Calculated properties

With DFT (PBEsol), we obtain for Ba₂LaBiO₆ in C2/m, no. 12 a static dielectric constant of 25.0.
Calculations on Rb₂K₂CdP₂ in R3̄m, no. 166 with TASK yield a computed band gap of 2.58 eV.
Calculations on AuAgCl₆ in P312, no. 149 ([0001]–[11̄00] shear strain: +2.25%) with WC (remark: doubtful: the gap is so narrow that the bands may be crossed or inverted) yield a computed band gap of 0.14 eV.
With DFT (PBEsol), we obtain for Ti3Mo2Cu in P4/mmm a volume of 14.9 Å³/atom.
Calculations on Be2Mg2SeTe3 in R3m with MS1 yield a volume of 26.3 Å³/atom.
With HISS, we obtain for Ca₂La₄Pd₅Pt in I4/mmm, no. 139 a computed band gap of 0.00 eV.
With DFT (PBEsol), we obtain for YLu₃Co₄C₄ in I4̄2m, no. 121 a net magnetic moment of 0.11 μB/atom.
Calculations on CsRbAu₂Cl₂F₄ in Cm, no. 8 with MGGAC (remark: doubtful) yield a hole mass (harmonic mean over directions) of 3.214 m_e.
Calculations on ScTlGeF₆ in P312, no. 149 with HSE06 hybrid DFT yield a computed smallest direct gap of 5.751 eV.
With MACE-MPA-0 (machine-learned potential), we obtain for gallium oxide (Ga₂O₃) in Pbcn, no. 60 ((010) biaxial strain, ε = +0.5%) a lowest optical phonon at the zone centre (negative if imaginary) of 129.0 cm⁻¹.
With HSE06+D3(BJ), we obtain for oxygen difluoride (OF₂) in I4₁/amd, no. 141 a computed band gap of 6.31 eV.
With PET-OMat-S (machine-learned potential), we obtain for NiHfN₂ in I4₁/amd, no. 141 (remark: not the ground state; without LO-TO splitting) a highest zone-center phonon frequency of 530 cm-1.
With r2SCAN meta-GGA, we obtain for Ti₂HgIBr₃ in Cm, no. 8 a volume of 30.3 Å³/atom.
With Stillinger-Weber (force field), we obtain for HgZnCd₂SSe₃ in Cm, no. 8 a bulk modulus of 60 GPa.
Calculations on MgTi₂Cr in P4/mmm, no. 123 with SevenNet-0 (machine-learned potential) (remark: without LO-TO splitting) yield a highest zone-center phonon frequency of 287 cm-1.
Calculations on half-Heusler NbIrSn with DFT (PBEsol) yield a formation energy of -0.53 eV/atom.
Calculations on Cr₂IrAu₅ in I4/mmm, no. 139 with r2SCAN+rVV10 yield a volume of 16.1 Å³/atom.
Calculations on tetragonal diiron boride with HISS yield a volume of 9.4 Å³/atom. In experiments on it, the volume is 9.24 Å³/atom (diffraction).
Calculations on Ni₃Au₃Pd₂ in C222, no. 21 with HSE06 hybrid DFT yield a formation energy of -0.17 eV/atom.
Calculations on InTeS in Cmcm, no. 63 (external pressure of 3 GPa) with r2SCAN meta-GGA (remark: without LO-TO splitting) yield a highest zone-center phonon frequency of 259 cm-1.
Calculations on GaAlSb2 in R3m (at 2 GPa) with HSE06 hybrid DFT yield a computed smallest direct gap of 1.146 eV.
Calculations on TiPt2 in I4/mmm with BLYP yield a computed band gap of 0.00 eV.
Calculations on L12 Pt₃Al with HSE06 hybrid DFT yield a formation energy of -0.84 eV/atom. As measured, Pt3Al (P4/mbm) has a formation enthalpy of -280 kJ/mol (quoted from the de Boer 1988 and Pretorius 1991 compilations).
With r2SCAN meta-GGA, we obtain for Ba₄P₂O in Cmce, no. 64 (remark: without LO-TO splitting) a highest zone-center phonon frequency of 385 cm-1.